{"compound": "VPd3", "space_group": "Pm-3m", "method": "DFT-PBEsol", "remark": "not the ground state", "net magnetic moment μ [μ_B/atom]": 0.30}
{"compound": "NiI2", "space_group": "R-3m", "system": "3 GPa", "method": "DFT (LDA)", "net magnetic moment μ [μ_B/atom]": 0.41}
{"compound": "La2AlAs3", "space_group": "P-6m2", "system": "1.5 GPa", "method": "DFT-PBE", "cell volume per atom [Å3/atom]": 26.1}
{"compound": "Ag6ZnTl", "space_group": "P4/mmm", "method": "DFT-PBE", "ρ_calc [g/cc]": 10.28, "avg. NN distance rNN [Å]": 2.894, "a-axis length [Å]": 4.204, "cell parameter along the c axis [Å]": 8.381, "average distance from the Tl site to its 12 nearest neighbors [Å]": 3.038}
{"compound": "ZnMnTe2", "space_group": "Pmmm", "system": "+2.25% (010) biaxial strain", "method": "DFT-HSE06", "computed bandgap [eV]": 0.00, "experiment": "unstrained ZnMnTe2 (alloy, F-43m): optical gap 2.0 eV (UV-vis-NIR absorption edge)"}
{"compound": "Sn2FeNbO6", "space_group": "P4/mmm", "system": "at 3 GPa", "method": "DFT-PBEsol", "a-axis length [Å]": 3.913, "cell parameter along the c axis [Å]": 7.725, "ρ_calc [g/cc]": 6.770, "avg. NN distance rNN [Å]": 2.057, "minimum first-shell coordination distance d_min of Fe [Å]": 1.892, "longest Fe bond length in the first coordination shell [Å]": 1.956}
{"compound": "La2Si2O7", "space_group": "P2_1/m", "system": "+1.5% biaxial (001) strain at constant perpendicular cell length", "method": "DFT-PBEsol", "εs": 12.0}
{"compound": "ScAlO3", "space_group": "R32", "system": "ordering with R3 symmetry, 29% of pairs unlike", "method": "rigid-ion Morse (force field)", "cell volume per atom [Å3/atom]": 10.1, "experiment": "ScAlO3 (Pnma): volume 9.30 Å³/atom (293 K, diffraction)"}
{"compound": "Al3As2P", "space_group": "Cmc2_1", "method": "MACE-MPA-0 (machine-learned potential)", "Voigt–Reuss–Hill shear modulus [GPa]": 35.82, "E_Hill [GPa]": 94.32, "Voigt-Reuss-Hill Poisson ratio ν_VRH": 0.317, "empirically estimated Vickers hardness [GPa]": 5.409, "polycrystalline P-wave velocity [km/s]": 6.452, "shear sound speed (polycrystalline) [km/s]": 3.343}
{"compound": "HfZr2O6", "space_group": "C2", "system": "-1% uniaxial strain along [001]", "method": "PW91", "CBM effective mass [m_0]": 0.64}
{"compound": "Ba2MnCdO4", "space_group": "P4/mmm", "method": "DFT-PBE", "net magnetic moment μ [μ_B/atom]": 0.00}
{"compound": "Na2NiO2", "space_group": "Immm", "method": "DFT (LDA)", "remark": "without LO-TO splitting", "highest optical phonon frequency at Γ [cm^-1]": 619}
{"compound": "Zr3HfO8", "space_group": "Amm2", "system": "-1% axial strain in the [100] direction", "method": "DFT-PBE", "a-axis length [Å]": 3.579, "lattice parameter b [Å]": 7.271, "cell parameter along the c axis [Å]": 10.54, "ρ_calc [g/cc]": 7.021, "avg. NN distance rNN [Å]": 2.070, "minimum first-shell coordination distance d_min of Zr [Å]": 2.069}
{"compound": "B4N3As", "space_group": "P-6m2", "method": "r2SCAN+D3(BJ)", "cell volume per atom [Å3/atom]": 11.4}
{"compound": "Cu2ZnSnO4", "space_group": "P4mm", "system": "at 4.5 GPa", "method": "PBE+D3(BJ)+U", "D(E) averaged from about 0.2 eV below to about 0.2 eV above EF [states/eV per atom]": 0.267}
{"compound": "EuCu4P12", "space_group": "Im-3", "method": "PBE+U", "a-axis length [Å]": 8.199}